First-principles data

According to r2SCAN meta-GGA, an yttrium-on-titanium substitution in O2Ti-II (space group Pbcn, orthorhombic) (site fraction 1/8) has a theoretical max. energy gap near EF of 2.779 eV and a theoretical occupied-unoccupied gap of 0.000 eV. Experimentally, O2Ti (Pbcn) has an optical gap of 3.18 eV (nanostructure, roughly, taken as an indirect gap, at an unstated temperature, by EELS and diffuse reflectance, on a nanocrystalline powder).
According to HSE06 hybrid DFT, a bromine-on-chlorine substitution (1-fold site) in diaboleite (Cl2CuH4O4Pb2) (site fraction 1/4) has a theoretical max. energy gap near EF of 3.202 eV, a theoretical occupied-unoccupied gap of 3.202 eV, a net μ_spin per cell of 2 μB and a maximum site-projected spin moment of 0.743 μB.
At the HSE06 hybrid DFT level, a neutral native chlorine interstitial in CdCl6CsV (space group P312, trigonal) (27-atom simulation cell) (remark: doubtful) shows a theoretical max. energy gap near EF of 1.683 eV.
According to HSE06 hybrid DFT, a neutral Ar interstitial in MgSc2VO6 (space group P1) (30-atom cell) has a theoretical max. energy gap near EF of 2.813 eV, a theoretical occupied-unoccupied gap of 2.813 eV, a net μ_spin per cell of 3 μB and a maximum site-projected spin moment of 0.824 μB.
According to HSE06 hybrid DFT, a neutral Cu interstitial in Mg2STe (space group R3m) (64-atom cell) has a theoretical max. energy gap near EF of 2.256 eV and a theoretical occupied-unoccupied gap of 0.000 eV.
According to GW (G0W0 from r2SCAN), xieite (Cr2FeO4) has a theoretical max. energy gap near EF of 1.642 eV and a theoretical occupied-unoccupied gap of 1.129 eV. Measurements on Cr2FeO4 (Fddd) find a band gap of 2.5 eV (single crystal, 10 K, optical conductivity onset from reflectivity).
According to HSE06 hybrid DFT, Cu2K3O4 (space group Cmcm, orthorhombic) (remark: doubtful) has a theoretical max. energy gap near EF of 1.826 eV.
According to HSE06 hybrid DFT, a fluorine-on-oxygen substitution (6-fold site) in CaCd2Cs2O4 (space group C2/m, monoclinic) (site fraction 1/12) has a theoretical max. energy gap near EF of 2.242 eV and a theoretical occupied-unoccupied gap of 0.000 eV.
At the BEEF-vdW level, a sulfur-on-tellurium substitution in Se2TeZn3 (space group P63mc, hexagonal) (dopant: S, 25%) shows a theoretical max. energy gap near EF of 0.375 eV and a theoretical occupied-unoccupied gap of 0.375 eV.
According to DFT (PBEsol), a selenium-on-arsenic substitution (site 7 of 8) in AlAs8Ga7 (space group P3m1, trigonal) (dopant: Se, 4.17%) has a theoretical max. energy gap near EF of 0.258 eV and a theoretical occupied-unoccupied gap of 0.000 eV.
At the AK13 level, berndtite (S2Sn) (space group P-3m1, trigonal) shows a theoretical max. energy gap near EF of 2.276 eV and a theoretical occupied-unoccupied gap of 2.276 eV. Experiment gives it a band gap of 2.3 eV (hexagonal).
According to RS-DDH, a neutral K vacancy in KTaN2 (space group I-42d) (32-atom cell) (remark: doubtful: the k-mesh, or the interpolation on it, may be too coarse) has a theoretical max. energy gap near EF of 3.554 eV. In experiments on undoped KTaN2 (Pbca), the band gap is 2.5 eV (powder, diffuse reflectance).